Simulation summary

skutterudite LaOs₄Sb₁₂
functional: PBE0
cell length a: 9.307 angstrom
observed: a = 9.308 Å

rock-salt rubidium iodide (space group Fm-3m, cubic)
functional: rev-vdW-DF2
remark: without LO-TO splitting
highest phonon wavenumber at q = 0 (without LO–TO splitting): 79 cm⁻¹
observed: RbI (Fm-3m): highest zone-centre phonon 76 cm⁻¹ (film, far-infrared transmission)

pyrite-type nickel disulfide, on the r2SCAN structure
functional: PBE0
calculated Eg (direct): 3.24 eV

orthorhombic germanium disulfide
functional: DFT (PBEsol)
average volume per atom: 26.3 Å^3/atom
observed: volume 24.82 Å³/atom (diffraction)

hexagonal gallium nitride
functional: B3LYP
remark: of the electrons alone, at long wavelengths
refraction index: 2.28
double refraction: 0.0295
observed: refractive index 2.4 (hexagonal)

manganese germanium diphosphide chalcopyrite
functional: DFT (PBE)
remark: in its own antiferromagnetic order
net spin moment: 0.00 μB per atom

yuanjiangite (AuSn)
functional: AM05
average volume per atom: 22.5 Å^3/atom
observed: volume 22.35 Å³/atom (diffraction)

hcp terbium
functional: RPBE
cell length a: 3.695 angstrom
length of lattice vector c: 5.749 angstrom
observed: a = 3.599, c = 5.696 Å

HgSb4S8 (space group C2/c)
functional: BEEF-vdW
average volume per atom: 27.6 Å^3/atom
observed: volume 24.64 Å³/atom (diffraction)

zinc-blende silver iodide
functional: DFT (LDA)
remark: of the electrons alone, at long wavelengths
refraction index: 2.43
double refraction: 0.000
observed: refractive index 2.22 (sphalerite, at 589 nm); AgI (iodyrite, P63mc): size of the birefringence 0.01 (single crystal, at 589 nm)

kesterite copper zinc germanium sulfide (space group I-4, tetragonal)
functional: PBE0
calculated Eg (direct): 2.69 eV
observed: band gap 2.25 eV (single crystal, spectroscopic ellipsometry at room temperature)

triiron silicide (Fe₃Si) (space group Fm-3m, cubic)
functional: r²SCANh
net spin moment: 1.79 μB per atom
observed: saturation moment per atom 1.2 μB (saturation magnetization)

trigonal strontium digermanide
functional: HSEsol
E_form: -0.54 eV/atom

tetragonal sodium thioantimonate
functional: vdW-DF-cx
cell length a: 7.121 angstrom
length of lattice vector c: 7.238 angstrom
observed: a = 7.16, c = 7.291 Å (tetragonal, powder, structural analysis from earlier work)

Hg₇InS₆Cl₅ (space group P-1, triclinic)
functional: HSEsol
E_form: -0.57 eV/atom

D03 triiron aluminide
functional: vdW-DF3-opt2
incompressibility: 187 GPa
observed: bulk modulus 136 GPa (298 K, isothermal)

CrB-type ZrPd
functional: revTPSS
cell length a: 3.224 angstrom
unit cell dimension b: 10.347 angstrom
length of lattice vector c: 4.446 angstrom

NaClO3 (space group P213)
functional: vdW-DF-cx
calculated electronic band gap: 5.62 eV

barium magnesium fluoride (BaMgF₄) (space group Cmc2₁, orthorhombic)
functional: DFT (PBE)
aggregate shear modulus: 28.3 GPa
E (polycrystalline average): 72.8 GPa
Poisson's ratio (polycrystalline average): 0.287
elastic stiffness constant C11: 125 GPa
elastic stiffness constant C12: 33.6 GPa
elastic stiffness constant C13: 61.5 GPa
observed: shear modulus 33.18 GPa (orthorhombic, 293 K, Hill average of measured single-crystal constants, ultrasonic pulse), Poisson's ratio 0.269 (orthorhombic, 293 K, Hill average of single-crystal constants, ultrasonic pulse)

cubic pyrochlore silver antimonate
functional: HSEsol
calculated electronic band gap: 2.20 eV
observed: optical gap 2.3 eV (at room temperature, by spectroscopic ellipsometry, on a polished pressed pellet)

Ti₂AlN (space group P6₃/mmc, hexagonal)
functional: RPBE
elastic stiffness constant C33: 277 GPa
elastic stiffness constant C44: 121 GPa
elastic stiffness constant C66: 117 GPa

Lu₅Ge₃ (space group P6₃/mcm, hexagonal)
functional: r²SCAN+D4
average volume per atom: 22.6 Å^3/atom

rock-salt TmTe (space group Fm-3m), 4f electrons in the valence
functional: PBE+U
maximum phonon frequency at Γ with the non-analytical term correction: 135 cm⁻¹
zone-centre longitudinal optic mode frequency: 135 cm⁻¹
observed: zone-centre LO phonon 146 cm⁻¹ (IR reflectivity)

PbCrO4 (space group P21/c)
functional: B3LYP
elastic stiffness constant C33: 44.7 GPa
elastic stiffness constant C44: 21.7 GPa
elastic stiffness constant C66: 15.8 GPa